Relaxed structures from a DFT study of interstitial Zn in CdTe (F-43m)

They can include metastable forms and reference structures, such as a clean host or a free molecule. Learned potentials proposed many of the starting structures, and made any amorphous part.

A periodic cell (Cd27Te27Zn, charge +2), relaxed in r2SCAN+rVV10:
55
Lattice="9.7754 0 -9.7754 0 9.7754 -9.7754 9.7754 9.7754 0" pbc="T T T"
Te 11.439 11.412 -17.902
Te 14.66 14.635 -17.923
Te 17.899 17.886 -17.907
Cd 9.782 6.528 -16.258
Cd 13.02 9.752 -16.258
Cd 16.286 13.035 -16.29
Te 14.664 11.389 -14.68
Te 17.92 14.642 -14.679
Te 11.4 8.131 -14.646
Te 8.149 11.409 -14.6
Te 11.435 14.708 -14.601
Te 14.608 17.877 -14.617
Cd 9.788 3.295 -13.036
Cd 6.642 6.529 -13.034
Cd 13.027 6.513 -13.03
Cd 9.799 9.752 -13.017
Cd 16.245 9.763 -13.027
Cd 13.018 12.894 -13.021
Zn 13.008 16.34 -13.016
Te 11.4 4.885 -11.407
Te 14.646 8.129 -11.407
Te 8.149 8.162 -11.376
Te 4.919 11.421 -11.369
Te 11.376 11.382 -11.369
Te 17.889 11.419 -11.448
Te 8.131 14.654 -11.36
Te 14.594 14.71 -11.449
Te 11.438 17.897 -11.424
Cd 13.029 3.284 -9.799
Cd 9.801 6.527 -9.8
Cd 16.247 6.521 -9.775
Cd 13.032 9.746 -9.793
Cd 6.539 9.802 -9.751
Cd 9.775 13.047 -9.756
Cd 6.574 3.211 -9.691
Cd 9.636 0.145 -9.649
Cd 3.253 6.549 -9.618
Te 11.368 8.167 -8.153
Te 8.134 4.944 -8.142
Te 4.917 8.178 -8.117
Te 8.146 11.424 -8.136
Te 14.601 11.411 -8.149
Te 11.38 14.655 -8.119
Cd 6.607 0.133 -6.606
Cd 9.682 3.205 -6.583
Cd 13.022 6.531 -6.645
Cd 3.241 3.294 -6.481
Cd 6.489 6.535 -6.468
Cd 9.758 9.805 -6.52
Te 4.88 4.885 -4.875
Te 8.127 8.18 -4.897
Te 11.377 11.416 -4.898
Cd 3.265 0.153 -3.241
Cd 6.501 3.307 -3.235
Cd 9.633 6.542 -3.235

A periodic cell (Cd27Te27Zn), relaxed in r2SCAN+rVV10:
55
Lattice="9.7754 0 -9.7754 0 9.7754 -9.7754 9.7754 9.7754 0" pbc="T T T"
Te 14.698 14.676 -17.984
Te 11.41 11.433 -17.904
Te 17.92 17.946 -17.916
Cd 13.012 9.781 -16.279
Cd 13.043 16.284 -16.273
Zn 14.633 14.607 -14.65
Te 17.982 14.667 -14.697
Te 14.637 18.007 -14.656
Te 11.386 8.166 -14.641
Te 8.134 11.416 -14.649
Te 14.661 11.358 -14.645
Te 11.335 14.67 -14.606
Cd 16.24 16.265 -13.058
Cd 9.786 3.291 -13.021
Cd 13.018 6.547 -13.014
Cd 9.724 9.774 -13.018
Cd 16.297 9.782 -12.99
Cd 12.985 12.998 -12.975
Te 11.384 4.919 -11.382
Te 8.091 8.112 -11.422
Te 14.638 8.169 -11.384
Te 4.882 11.421 -11.393
Te 11.36 11.369 -11.371
Te 17.914 11.437 -11.393
Te 8.135 14.665 -11.398
Te 11.389 17.949 -11.378
Te 14.606 14.658 -11.318
Cd 9.769 0.054 -9.754
Cd 13.027 3.292 -9.781
Cd 9.744 6.55 -9.758
Cd 6.495 9.776 -9.786
Cd 9.761 13.059 -9.759
Cd 6.506 3.277 -9.741
Cd 3.223 6.558 -9.724
Cd 13.012 9.783 -9.73
Te 8.152 11.372 -8.159
Te 8.14 4.9 -8.128
Te 11.396 8.126 -8.111
Te 4.881 8.162 -8.129
Te 14.646 11.411 -8.132
Te 11.399 14.659 -8.132
Cd 6.517 0.04 -6.512
Cd 3.263 3.281 -6.494
Cd 9.766 3.276 -6.496
Cd 6.517 6.543 -6.502
Cd 0.032 6.558 -6.533
Cd 9.781 9.787 -6.489
Cd 6.548 13.02 -6.546
Te 4.875 4.914 -4.873
Te 8.136 8.164 -4.87
Te 11.393 11.423 -4.878
Cd 6.501 3.284 -3.256
Cd 3.232 0.052 -3.23
Cd 9.738 6.563 -3.213
Cd 6.539 6.568 -0.03

A periodic cell (Cd27Te27Zn, charge +1, atomic moments summing to 0.6 μB), relaxed in r2SCAN+rVV10:
55
Lattice="9.7754 0 -9.7754 0 9.7754 -9.7754 9.7754 9.7754 0" pbc="T T T"
Te 11.411 11.412 -17.912
Te 14.663 14.649 -17.926
Te 17.905 17.929 -17.909
Cd 9.762 6.548 -16.279
Cd 13.007 9.776 -16.272
Cd 16.28 13.04 -16.285
Te 14.661 11.389 -14.67
Te 17.921 14.65 -14.675
Te 14.651 17.909 -14.656
Te 11.396 8.139 -14.649
Te 8.14 11.411 -14.63
Te 11.393 14.663 -14.646
Cd 9.771 3.278 -13.025
Cd 6.602 6.524 -13.028
Cd 13.027 6.521 -13.026
Cd 9.779 9.776 -13.032
Cd 16.265 9.783 -13.008
Cd 13.021 12.946 -13.025
Zn 13.018 16.345 -13.017
Te 11.396 4.886 -11.404
Te 14.647 8.139 -11.398
Te 8.148 8.161 -11.385
Te 4.903 11.415 -11.377
Te 11.382 11.388 -11.38
Te 17.901 11.419 -11.414
Te 8.128 14.661 -11.366
Te 14.641 14.665 -11.406
Te 11.393 17.922 -11.392
Cd 13.02 3.276 -9.779
Cd 9.786 6.526 -9.784
Cd 16.273 6.547 -9.759
Cd 6.529 9.796 -9.752
Cd 13.037 9.775 -9.774
Cd 9.778 13.049 -9.759
Cd 9.707 0.065 -9.721
Cd 6.545 3.234 -9.718
Cd 3.254 6.537 -9.669
Te 8.135 4.932 -8.138
Te 4.896 8.172 -8.122
Te 11.381 8.163 -8.148
Te 8.143 11.42 -8.134
Te 14.63 11.412 -8.139
Te 11.382 14.663 -8.12
Cd 9.715 3.228 -6.554
Cd 13.022 6.523 -6.6
Cd 6.548 0.065 -6.549
Cd 3.253 3.283 -6.496
Cd 6.497 6.533 -6.484
Cd 9.762 9.799 -6.513
Te 4.88 4.888 -4.873
Te 8.125 8.175 -4.886
Te 11.384 11.414 -4.89
Cd 3.258 0.1 -3.244
Cd 6.512 3.289 -3.242
Cd 9.671 6.535 -3.241

A periodic cell (Cd27Te27Zn), relaxed in r2SCAN+rVV10 with forces of up to 0.15 eV/Å left:
55
Lattice="9.7754 0 -9.7754 0 9.7754 -9.7754 9.7754 9.7754 0" pbc="T T T"
Cd 9.773 9.758 -19.53
Te 11.401 11.383 -17.913
Te 14.702 14.552 -17.875
Te 17.911 17.891 -17.926
Cd 6.528 9.754 -16.282
Cd 13.037 9.777 -16.284
Cd 9.767 13.026 -16.29
Cd 13.075 16.223 -16.279
Te 11.424 8.121 -14.656
Te 8.15 11.376 -14.658
Te 11.388 14.646 -14.659
Te 17.923 14.749 -14.666
Te 14.658 17.894 -14.673
Te 14.607 11.372 -14.6
Cd 6.499 6.546 -13.013
Cd 9.776 9.742 -13.039
Cd 6.519 13.017 -13.03
Cd 12.992 13.041 -13.006
Cd 13.048 19.539 -13.044
Cd 16.202 9.711 -12.917
Te 11.371 4.767 -11.439
Te 14.622 8.024 -11.362
Te 8.167 8.106 -11.395
Te 4.895 11.374 -11.405
Te 11.408 11.356 -11.409
Te 14.656 14.648 -11.403
Te 8.147 14.654 -11.419
Te 11.4 17.917 -11.413
Te 17.875 11.364 -11.321
Cd 9.779 6.437 -9.807
Cd 6.531 9.747 -9.788
Cd 13.046 9.752 -9.778
Cd 3.27 12.996 -9.768
Cd 9.815 13.05 -9.831
Cd 13.029 16.297 -9.782
Cd 6.481 3.263 -9.731
Cd 6.521 16.221 -9.724
Te 11.457 8.026 -8.193
Te 4.881 8.14 -8.154
Te 8.204 11.374 -8.235
Te 11.413 14.647 -8.156
Te 8.139 4.874 -8.136
Te 14.664 11.359 -8.141
Cd 9.879 9.713 -6.644
Cd 3.303 3.268 -6.537
Cd 0.03 6.546 -6.537
Cd 6.518 6.537 -6.517
Cd 6.596 12.966 -6.45
Te 11.474 11.359 -4.95
Te 4.907 4.876 -4.89
Te 8.149 8.154 -4.896
Zn 8.171 11.242 -4.89
Cd 3.214 6.439 -3.263
Cd 9.77 6.526 -3.264
Cd 9.702 12.963 -3.317

A periodic cell (Cd27Te27Zn, charge +2), relaxed in r2SCAN+rVV10 with forces of up to 0.13 eV/Å left:
55
Lattice="9.7754 0 -9.7754 0 9.7754 -9.7754 9.7754 9.7754 0" pbc="T T T"
Cd 9.77 9.761 -19.508
Cd 16.304 16.291 -19.513
Te 11.435 11.382 -17.928
Te 14.682 14.644 -17.906
Te 17.927 17.903 -17.898
Cd 13.054 9.776 -16.27
Cd 13.079 16.28 -16.31
Cd 19.545 16.285 -16.287
Cd 16.301 19.523 -16.302
Cd 9.918 12.934 -16.187
Te 11.433 8.105 -14.667
Te 8.099 11.422 -14.663
Te 14.704 11.381 -14.654
Te 17.938 14.624 -14.667
Te 14.606 17.97 -14.664
Te 11.4 14.731 -14.638
Cd 9.982 9.968 -13.209
Cd 12.958 12.945 -13.151
Cd 16.297 16.338 -13.23
Cd 9.765 3.265 -12.989
Cd 13.044 6.52 -12.979
Cd 16.278 9.743 -12.991
Cd 6.513 13.073 -12.978
Cd 9.743 16.323 -12.964
Te 11.412 4.861 -11.379
Te 8.166 8.118 -11.381
Te 14.671 8.119 -11.366
Te 4.896 11.402 -11.393
Te 17.935 11.36 -11.396
Te 8.146 14.663 -11.37
Te 14.694 14.69 -11.354
Te 11.402 17.927 -11.379
Te 11.433 11.429 -11.335
Zn 6.923 6.162 -10.167
Cd 13.057 9.74 -9.76
Cd 6.518 9.835 -9.757
Cd 3.29 13.045 -9.756
Cd 9.952 6.529 -9.695
Cd 3.189 6.557 -9.708
Cd 16.269 12.823 -9.734
Cd 9.751 13.068 -9.734
Te 8.084 4.901 -8.132
Te 4.918 8.136 -8.149
Te 11.423 8.188 -8.059
Te 8.167 11.389 -8.128
Te 14.605 11.372 -8.076
Te 11.403 14.648 -8.116
Cd 3.231 3.282 -6.458
Cd 6.533 13.024 -6.529
Cd 6.464 6.563 -6.396
Cd 9.761 9.814 -6.445
Te 8.153 8.149 -4.851
Te 4.871 4.875 -4.842
Te 11.391 11.418 -4.839
Cd 3.231 0.036 -3.205

A periodic cell (Cd27Te27Zn, charge +2), relaxed in r2SCAN+rVV10 with forces of up to 0.16 eV/Å left:
55
Lattice="9.7754 0 -9.7754 0 9.7754 -9.7754 9.7754 9.7754 0" pbc="T T T"
Cd 9.768 9.799 -19.396
Te 14.649 14.663 -17.963
Te 11.438 11.435 -17.917
Te 17.891 17.899 -17.931
Cd 9.781 6.564 -16.294
Cd 13.014 9.806 -16.263
Cd 9.791 13.02 -16.264
Te 11.4 8.152 -14.676
Te 8.146 11.394 -14.678
Te 14.654 11.446 -14.692
Te 11.429 14.659 -14.693
Te 17.874 14.685 -14.749
Te 14.68 17.869 -14.739
Cd 9.769 3.463 -13.093
Cd 6.538 6.536 -13.059
Cd 3.449 9.774 -13.096
Cd 9.77 9.785 -13.055
Cd 13.031 6.576 -13.04
Cd 16.156 9.827 -13.019
Cd 6.561 13.034 -13.04
Cd 13.008 13.027 -13.041
Cd 9.784 16.175 -13.042
Te 17.973 11.398 -11.457
Te 11.372 17.981 -11.468
Te 11.434 4.907 -11.419
Te 8.142 8.14 -11.443
Te 14.652 8.151 -11.388
Te 4.898 11.427 -11.421
Te 11.394 11.391 -11.435
Te 8.139 14.654 -11.39
Te 14.64 14.686 -11.449
Cd 9.773 6.537 -9.843
Cd 6.534 9.789 -9.844
Cd 13.008 9.804 -9.798
Cd 9.782 13.014 -9.813
Cd 3.364 6.485 -9.659
Cd 6.388 3.451 -9.621
Te 11.402 8.13 -8.195
Te 8.122 11.415 -8.194
Te 11.366 14.663 -8.165
Te 8.208 4.917 -8.121
Te 4.917 8.211 -8.128
Te 14.643 11.386 -8.143
Cd 9.775 9.792 -6.662
Cd 3.359 3.403 -6.578
Cd 13.014 6.517 -6.578
Cd 6.49 13.042 -6.582
Cd 6.534 0.014 -6.518
Cd 6.527 6.543 -6.528
Te 4.923 4.92 -4.851
Te 11.373 11.392 -4.863
Te 8.195 8.217 -4.828
Zn 9.858 9.896 -3.205
Cd 3.268 3.277 -0.024
Cd 6.503 6.521 -0.018

A periodic cell (Cd27Te27Zn, charge +1, atomic moments summing to 0.6 μB), relaxed in r2SCAN+rVV10:
55
Lattice="9.7754 0 -9.7754 0 9.7754 -9.7754 9.7754 9.7754 0" pbc="T T T"
Zn 16.338 16.371 -19.492
Cd 12.968 12.99 -19.381
Te 17.874 17.87 -17.979
Te 14.747 14.763 -17.926
Te 11.377 11.348 -17.839
Cd 9.779 6.551 -16.295
Cd 9.826 13.114 -16.255
Cd 16.355 13.087 -16.267
Te 11.404 8.205 -14.674
Te 8.234 11.36 -14.696
Te 14.72 11.452 -14.628
Te 11.444 14.711 -14.62
Te 17.968 14.704 -14.63
Te 14.714 17.954 -14.634
Cd 13.024 6.648 -13.056
Cd 6.689 12.993 -13.094
Cd 6.562 6.56 -13.003
Cd 3.303 9.814 -13.018
Cd 9.84 9.825 -12.951
Cd 16.357 9.822 -13.005
Cd 13.086 13.093 -13.008
Cd 9.818 16.368 -12.995
Te 11.423 4.916 -11.357
Te 8.182 8.182 -11.381
Te 4.937 11.422 -11.357
Te 17.958 11.448 -11.371
Te 11.463 11.459 -11.367
Te 14.709 14.706 -11.381
Te 11.467 17.956 -11.369
Te 14.772 8.146 -11.309
Te 8.146 14.769 -11.317
Cd 6.555 3.32 -9.753
Cd 3.314 6.555 -9.743
Cd 9.795 6.588 -9.731
Cd 6.584 9.8 -9.714
Cd 13.079 9.826 -9.727
Cd 9.821 13.095 -9.739
Te 8.194 4.917 -8.126
Te 4.939 8.17 -8.114
Te 11.444 8.187 -8.12
Te 8.194 11.452 -8.12
Te 14.707 11.456 -8.125
Te 11.448 14.711 -8.114
Cd 3.285 3.295 -6.49
Cd 6.601 6.571 -6.502
Cd 13.06 6.585 -6.475
Cd 3.357 9.813 -6.472
Cd 9.823 9.833 -6.497
Cd 16.303 9.785 -6.541
Te 4.952 4.918 -4.877
Te 8.197 8.193 -4.864
Te 11.45 11.434 -4.86
Cd 0.039 3.282 -3.244
Cd 4.919 4.845 -1.605
Cd 9.77 9.767 -0.013

A periodic cell (Cd27Te27Zn), relaxed in r2SCAN+rVV10 with forces of up to 0.17 eV/Å left:
55
Lattice="9.7754 0 -9.7754 0 9.7754 -9.7754 9.7754 9.7754 0" pbc="T T T"
Te 11.382 11.416 -17.929
Te 14.638 14.685 -17.914
Te 17.897 17.943 -17.911
Cd 9.75 6.585 -16.262
Cd 6.517 9.786 -16.251
Cd 13.011 9.836 -16.281
Cd 16.273 13.069 -16.291
Te 8.137 11.441 -14.654
Te 14.657 11.426 -14.66
Te 11.386 14.694 -14.65
Te 17.915 14.682 -14.675
Te 11.395 8.191 -14.64
Te 14.633 17.946 -14.648
Cd 6.556 6.587 -13.078
Cd 12.985 6.554 -12.986
Cd 3.23 9.779 -12.994
Cd 9.784 9.853 -13.013
Cd 6.511 13.057 -12.996
Cd 13.038 13.078 -13.045
Cd 19.487 13.058 -13.003
Te 14.707 14.696 -11.481
Te 11.377 4.884 -11.4
Te 8.156 8.188 -11.408
Te 14.636 8.168 -11.391
Te 4.857 11.417 -11.402
Te 17.874 11.377 -11.41
Te 11.41 11.467 -11.384
Te 8.134 14.688 -11.382
Te 11.349 17.909 -11.411
Cd 9.756 0.017 -9.769
Cd 6.512 3.271 -9.78
Cd 13.018 3.284 -9.763
Cd 16.267 6.55 -9.763
Cd 3.311 6.589 -9.827
Cd 9.801 6.566 -9.793
Cd 12.999 9.798 -9.771
Cd 6.547 9.861 -9.794
Cd 9.794 13.112 -9.737
Te 8.22 4.882 -8.194
Te 4.875 8.271 -8.171
Zn 4.723 4.758 -8.118
Te 11.382 8.172 -8.13
Te 14.625 11.365 -8.101
Te 8.152 11.451 -8.136
Te 11.394 14.722 -8.083
Cd 6.388 6.427 -6.633
Cd 9.791 3.287 -6.507
Cd 13.014 6.55 -6.508
Cd 9.68 9.737 -6.51
Cd 12.929 12.948 -6.384
Te 8.021 8.067 -4.958
Te 4.81 4.862 -4.798
Te 11.288 11.332 -4.83
Cd 9.704 6.55 -3.291
Cd 6.493 9.759 -3.287

A periodic cell (Cd64Te64Zn, charge +2), relaxed in r2SCAN+rVV10:
129
Lattice="-13.0339 0 13.0339 0 13.0339 13.0339 -13.0339 13.0339 0" pbc="T T T"
Cd -0.128 0.141 0.118
Cd -6.461 6.479 0.062
Cd -9.786 9.796 0.174
Cd -6.515 3.285 3.248
Cd -3.267 0.018 3.264
Cd -0.01 3.281 3.269
Cd -9.773 6.525 3.294
Cd -13.037 9.786 3.295
Cd -6.516 9.78 3.295
Cd -9.78 13.039 3.293
Te -4.891 4.901 4.891
Te -8.149 8.156 4.902
Te -11.405 11.409 4.901
Te -14.665 14.673 4.891
Cd -6.409 0.138 6.404
Cd -9.775 3.304 6.519
Cd -3.247 3.286 6.515
Cd -13.032 6.53 6.521
Cd -6.517 6.529 6.524
Cd -0.066 6.476 6.456
Cd -16.263 9.784 6.517
Cd -9.778 9.782 6.532
Cd -3.291 9.781 6.522
Cd -13.039 13.04 6.516
Cd -6.527 13.033 6.524
Cd -9.787 16.263 6.514
Te -11.408 8.151 8.146
Te -14.654 11.406 8.147
Te -8.15 11.41 8.148
Te -11.407 14.653 8.149
Te -8.149 4.906 8.151
Te -4.898 8.157 8.155
Te -17.908 14.685 8.174
Te -14.654 17.942 8.176
Cd -9.769 0.193 9.777
Cd -13.035 3.301 9.775
Cd -6.513 3.304 9.774
Cd -16.265 6.52 9.774
Cd -9.779 6.537 9.775
Cd -3.287 6.528 9.78
Cd -19.386 9.786 9.76
Cd -13.024 9.779 9.773
Cd -6.536 9.781 9.778
Cd -0.172 9.796 9.796
Cd -16.26 13.036 9.772
Cd -9.781 13.024 9.777
Cd -3.299 13.04 9.779
Cd -13.038 16.264 9.773
Cd -6.524 16.265 9.779
Cd -9.781 19.393 9.774
Te -11.403 4.903 11.401
Te -14.655 8.153 11.397
Te -8.151 8.15 11.407
Te -17.894 11.435 11.427
Te -11.411 11.407 11.403
Te -4.903 11.408 11.404
Te -21.142 14.702 11.438
Te -14.666 14.667 11.416
Te -8.153 14.652 11.403
Te -17.919 17.93 11.418
Te -11.434 17.895 11.433
Te -14.692 21.162 11.445
Cd -16.314 3.288 13.037
Cd -9.777 3.298 13.032
Cd -13.036 6.524 13.028
Cd -6.524 6.529 13.03
Cd -16.261 9.777 13.031
Cd -9.78 9.781 13.019
Cd -3.299 9.786 13.039
Cd -13.03 13.032 13.027
Cd -6.519 13.041 13.036
Cd -16.29 16.299 13.036
Cd -9.773 16.264 13.037
Cd -19.523 13.055 13.055
Cd -13.046 19.537 13.055
Te -11.405 8.153 14.648
Te -8.152 11.406 14.65
Te -14.665 4.899 14.661
Te -17.922 8.182 14.664
Te -21.15 11.444 14.695
Te -14.666 11.421 14.661
Te -24.414 14.684 14.675
Te -17.907 14.676 14.674
Te -11.419 14.667 14.663
Te -4.893 14.674 14.662
Te -21.168 17.925 14.663
Te -14.669 17.918 14.674
Te -8.174 17.941 14.654
Te -17.926 21.174 14.67
Te -11.435 21.162 14.697
Te -14.673 24.423 14.671
Cd -16.295 6.524 16.292
Cd -9.783 6.518 16.256
Cd -13.038 9.777 16.256
Cd -6.525 9.783 16.262
Cd -16.291 13.036 16.295
Cd -9.776 13.037 16.257
Cd -19.55 16.294 16.291
Cd -13.035 16.296 16.294
Cd -16.295 19.551 16.293
Te -14.668 8.182 17.921
Te -17.922 11.421 17.926
Te -11.436 11.437 17.89
Te -21.172 14.67 17.922
Te -14.671 14.675 17.915
Te -8.179 14.687 17.906
Te -24.419 17.938 17.931
Te -17.915 17.914 17.913
Te -11.419 17.93 17.922
Te -21.157 21.153 17.892
Te -14.669 21.175 17.92
Te -17.926 24.42 17.922
Cd -9.772 9.786 19.381
Cd -13.052 13.055 19.534
Cd -16.295 16.294 19.549
Cd -19.54 19.531 19.532
Te -17.896 21.154 21.145
Te -14.693 11.442 21.158
Te -17.927 14.67 21.169
Te -11.434 14.702 21.151
Te -21.16 17.896 21.152
Te -14.666 17.927 21.165
Te -24.394 21.249 21.238
Te -21.225 24.413 21.218
Zn -22.816 22.876 22.814
Te -14.684 14.69 24.41
Te -17.941 17.942 24.409
Te -21.239 21.247 24.386
Te -24.396 24.422 24.402

A periodic cell (Cd64Te64Zn), relaxed in r2SCAN+rVV10:
129
Lattice="-13.0339 0 13.0339 0 13.0339 13.0339 -13.0339 13.0339 0" pbc="T T T"
Cd -6.508 6.504 0.036
Cd -9.801 9.793 0.041
Cd -3.255 0.009 3.257
Cd -6.513 3.257 3.257
Cd -9.777 6.514 3.262
Cd -3.257 6.515 3.259
Cd -13.034 9.784 3.254
Cd -6.519 9.773 3.261
Cd -9.777 13.037 3.257
Te -4.885 4.884 4.888
Te -8.146 8.14 4.889
Te -11.401 11.402 4.887
Te -14.657 14.668 4.884
Cd -6.5 0.036 6.498
Cd -9.774 3.256 6.516
Cd -13.029 6.514 6.513
Cd -6.516 6.513 6.516
Cd -0.028 6.504 6.509
Cd -16.247 9.795 6.486
Cd -9.774 9.773 6.516
Cd -3.258 9.772 6.52
Cd -13.032 13.035 6.511
Cd -6.516 13.03 6.519
Cd -16.289 16.29 6.515
Cd -9.789 16.262 6.503
Te -8.145 4.883 8.145
Te -11.403 8.141 8.143
Te -4.887 8.141 8.146
Te -14.654 11.412 8.147
Te -8.145 11.4 8.146
Te -17.912 14.667 8.15
Te -11.411 14.653 8.15
Te -14.669 17.911 8.152
Cd -9.794 0.041 9.79
Cd -13.036 3.259 9.776
Cd -6.516 3.256 9.773
Cd -16.255 6.51 9.781
Cd -9.774 6.514 9.773
Cd -13.031 9.774 9.77
Cd -6.513 9.774 9.775
Cd -0.034 9.798 9.8
Cd -16.309 13.013 9.777
Cd -9.773 13.03 9.775
Cd -13.053 16.269 9.775
Cd -6.497 16.263 9.797
Cd -16.293 19.549 9.777
Cd -9.808 19.511 9.812
Te -11.404 4.886 11.402
Te -8.144 8.143 11.4
Te -14.654 8.151 11.409
Te -17.947 11.368 11.38
Te -11.403 11.401 11.401
Te -4.884 11.404 11.402
Te -14.675 14.641 11.406
Te -21.174 14.669 11.412
Te -8.149 14.654 11.413
Te -17.919 17.915 11.404
Te -11.428 17.885 11.426
Te -14.668 21.173 11.415
Cd -13.032 0.011 13.034
Cd -16.293 3.275 13.031
Cd -9.777 3.258 13.032
Cd -13.032 6.518 13.031
Cd -6.514 6.516 13.027
Cd -16.301 9.775 13.027
Cd -9.771 9.775 13.028
Cd -3.25 9.783 13.033
Cd -19.548 13.015 13.018
Cd -13.036 13.024 13.032
Cd -6.508 13.037 13.032
Cd -16.297 16.281 13.031
Cd -13.043 19.546 13.042
Cd -9.775 16.272 13.052
Te -17.904 21.172 14.648
Te -14.658 4.891 14.664
Te -17.916 8.148 14.671
Te -11.409 8.152 14.652
Te -21.177 11.41 14.671
Te -14.667 11.399 14.66
Te -8.147 11.415 14.65
Te -17.921 14.643 14.653
Te -11.411 14.644 14.67
Te -24.439 14.669 14.666
Te -4.882 14.669 14.658
Te -21.172 17.912 14.65
Te -14.664 17.902 14.662
Te -8.153 17.91 14.673
Te -11.419 21.169 14.674
Te -14.661 24.448 14.661
Cd -6.486 9.799 16.244
Cd -13.026 3.272 16.298
Cd -9.782 6.509 16.253
Cd -13.037 9.774 16.29
Cd -16.294 13.025 16.292
Cd -9.776 13.022 16.299
Cd -19.553 16.274 16.274
Cd -13.032 16.284 16.295
Cd -16.284 19.546 16.282
Te -21.159 21.178 17.829
Te -14.669 8.147 17.917
Te -17.922 11.399 17.924
Te -11.398 11.385 17.928
Te -14.658 14.648 17.917
Te -21.175 14.654 17.916
Te -8.151 14.668 17.91
Te -24.429 17.932 17.924
Te -17.903 17.892 17.899
Te -11.405 17.914 17.919
Te -14.649 21.17 17.904
Te -17.917 24.445 17.916
Cd -13.027 13.023 19.549
Cd -19.517 19.526 19.516
Cd -16.279 16.277 19.552
Cd -22.796 22.796 19.554
Te -14.67 11.412 21.179
Te -17.915 14.656 21.178
Te -11.417 14.671 21.173
Te -21.173 17.848 21.18
Te -14.654 17.912 21.172
Zn -21.199 21.124 21.171
Te -24.518 21.173 21.197
Te -17.831 21.174 21.156
Te -21.189 24.535 21.171
Cd -16.289 13.039 22.814
Cd -19.584 22.778 22.774
Te -14.665 14.67 24.442
Te -17.921 17.936 24.435
Te -24.438 24.447 24.443
Te -21.2 21.168 24.526

A periodic cell (Cd64Te64Zn, charge +1, atomic moments summing to 0.6 μB), relaxed in r2SCAN+rVV10:
129
Lattice="-13.0339 0 13.0339 0 13.0339 13.0339 -13.0339 13.0339 0" pbc="T T T"
Cd -3.261 3.26 0.003
Cd -6.472 6.471 0.046
Cd -0.052 0.053 0.056
Cd -9.77 9.774 0.107
Cd -3.26 0.006 3.261
Cd -6.513 3.26 3.259
Cd -0.003 3.258 3.258
Cd -9.769 6.514 3.278
Cd -3.258 6.514 3.258
Cd -13.036 9.781 3.278
Cd -6.51 9.772 3.276
Cd -9.778 13.037 3.275
Te -4.886 4.888 4.891
Te -8.144 8.148 4.893
Te -11.401 11.404 4.893
Te -14.661 14.662 4.891
Cd -6.462 0.051 6.465
Cd -9.766 3.274 6.516
Cd -3.256 3.259 6.516
Cd -13.029 6.519 6.521
Cd -6.513 6.519 6.52
Cd -0.046 6.469 6.472
Cd -16.274 9.778 6.513
Cd -9.774 9.774 6.524
Cd -3.27 9.772 6.517
Cd -13.032 13.032 6.519
Cd -6.52 13.029 6.521
Cd -9.781 16.274 6.512
Te -8.142 4.892 8.15
Te -11.402 8.143 8.148
Te -14.658 11.402 8.147
Te -8.145 11.401 8.149
Te -11.403 14.658 8.148
Te -4.887 8.147 8.152
Te -17.915 14.665 8.159
Te -14.666 17.917 8.16
Cd -9.768 0.106 9.777
Cd -13.034 3.272 9.781
Cd -6.509 3.275 9.772
Cd -16.274 6.51 9.78
Cd -9.774 6.521 9.776
Cd -3.269 6.516 9.777
Cd -19.445 9.768 9.773
Cd -13.027 9.772 9.775
Cd -6.521 9.774 9.778
Cd -0.105 9.776 9.777
Cd -16.275 13.035 9.771
Cd -9.775 13.028 9.776
Cd -3.276 13.041 9.783
Cd -13.037 16.275 9.772
Cd -6.514 16.275 9.779
Cd -9.778 19.446 9.775
Te -11.4 4.889 11.404
Te -14.658 8.145 11.404
Te -8.145 8.142 11.405
Te -17.905 11.417 11.417
Te -11.403 11.399 11.403
Te -4.891 11.404 11.404
Te -21.157 14.678 11.424
Te -14.661 14.659 11.41
Te -8.147 14.658 11.404
Te -17.918 17.921 11.412
Te -11.421 17.901 11.422
Te -14.678 21.167 11.428
Cd -9.777 3.272 13.037
Cd -13.032 6.514 13.032
Cd -6.518 6.518 13.032
Cd -16.276 9.77 13.037
Cd -9.774 9.773 13.028
Cd -3.276 9.783 13.041
Cd -19.535 13.041 13.045
Cd -13.028 13.029 13.03
Cd -6.519 13.032 13.034
Cd -16.287 16.292 13.034
Cd -9.77 16.274 13.039
Cd -13.037 19.543 13.045
Te -14.662 4.886 14.661
Te -11.405 8.146 14.658
Te -17.918 8.155 14.666
Te -21.16 11.422 14.682
Te -14.66 11.409 14.66
Te -8.149 11.401 14.659
Te -24.424 14.667 14.669
Te -17.914 14.667 14.668
Te -11.409 14.659 14.663
Te -4.891 14.662 14.662
Te -21.173 17.92 14.663
Te -14.663 17.917 14.669
Te -8.157 17.917 14.667
Te -17.921 21.173 14.664
Te -11.419 21.166 14.684
Te -14.668 24.426 14.671
Cd -9.782 6.51 16.274
Cd -13.039 9.768 16.277
Cd -6.515 9.777 16.276
Cd -16.289 13.031 16.292
Cd -9.77 13.036 16.278
Cd -19.551 16.291 16.293
Cd -13.029 16.292 16.293
Cd -16.291 19.55 16.293
Te -14.666 8.153 17.921
Te -17.918 11.41 17.925
Te -11.421 11.419 17.905
Te -21.173 14.661 17.923
Te -14.665 14.668 17.917
Te -8.155 14.665 17.918
Te -24.428 17.915 17.918
Te -17.916 17.916 17.918
Te -11.407 17.919 17.926
Te -21.165 21.159 17.902
Te -14.66 21.173 17.922
Te -17.916 24.422 17.917
Cd -9.778 9.77 19.445
Cd -13.042 13.044 19.541
Cd -19.544 19.538 19.542
Cd -16.292 16.291 19.552
Te -14.68 11.425 21.167
Te -17.923 14.661 21.175
Te -11.417 14.677 21.164
Te -21.166 17.901 21.163
Te -14.66 17.918 21.175
Te -24.441 21.177 21.18
Te -17.901 21.158 21.161
Te -21.173 24.44 21.172
Zn -22.81 22.844 22.81
Te -14.666 14.667 24.43
Te -17.92 17.917 24.428
Te -21.181 21.176 24.437
Te -24.442 24.444 24.447
